Simulation summary

When SrCaAu2P2 (space group P-3m1, No. 164) is calculated with HSE, the calculated band gap is 0.00 eV.

When MnRu2Bi (space group Immm, No. 71) is calculated with HSE, the V/N is 15.8 Å3/atom.

We ran GGA-PBEsol on BaMg2H6 (space group P4/mmm, No. 123) and found that its B0 is 41 GPa.

We ran HSE on KGaSiS4 (space group I-4, No. 82) and found that its calculated min. direct gap is 4.448 eV, its directionally averaged hole effective mass (harmonic mean) is 1.788 m_0, its isotropic shear modulus μ (Hill approximation) is 15.38 GPa, its polycrystalline Young's modulus (Hill) is 38.83 GPa, its C11 is 58.67 GPa and its C12 is 15.23 GPa.

We ran HSE on MoNi (space group P4/mmm) and found that its formation energy from the elements is 0.17 eV atom⁻¹.

When Hf6SeS5 (space group P-62m, No. 189) is calculated with r²SCAN, the V/N is 17.3 Å3/atom.

We ran GGA-PBEsol on LiMgInO3 (space group Imm2, No. 44) and found that its Debye characteristic temperature from elastic data is 603.8 K.

We ran PET-MAD-S 1.6 (machine-learned potential) on Ba3SrZnCd (space group Amm2) and found that its B0 is 15 GPa.

When Ti2PtAl3 (space group P3m1, No. 156) is calculated with HSE, the N(E) within ~0.2 eV of EF is 0.326 states/eV per atom.

We ran r²SCAN on InTaO4 (space group C2/m, No. 12) (uniaxial [010] strain of +0.75%) (remark: without LO-TO splitting) and found that its highest optical phonon frequency at Γ is 912 1/cm. As measured, unstrained InTaO4 (P2/c) has a highest zone-centre phonon of 829 cm⁻¹ (powder, Raman scattering).

When AgSn2Te3 (space group Immm, No. 71) (uniaxial [010] strain of +3%) is calculated with rMS-RPBEl, the N(E) within ~0.2 eV of EF is 0.386 states/eV per atom, the strain energy Es is 6.077 meV/atom and the σ (uniaxial, tension positive) is 2.278 GPa.

When BeMgSn2P4 (space group I-42m, No. 121) is calculated with GGA-PBEsol, the C13 is 54.25 GPa, the C33 is 89.65 GPa, the C44 is 48.09 GPa, the VRH Poisson's ratio is 0.278, the polycrystalline longitudinal elastic wave velocity vl is 5.633 km s⁻¹ and the polycrystalline transverse sound velocity is 3.122 km s⁻¹.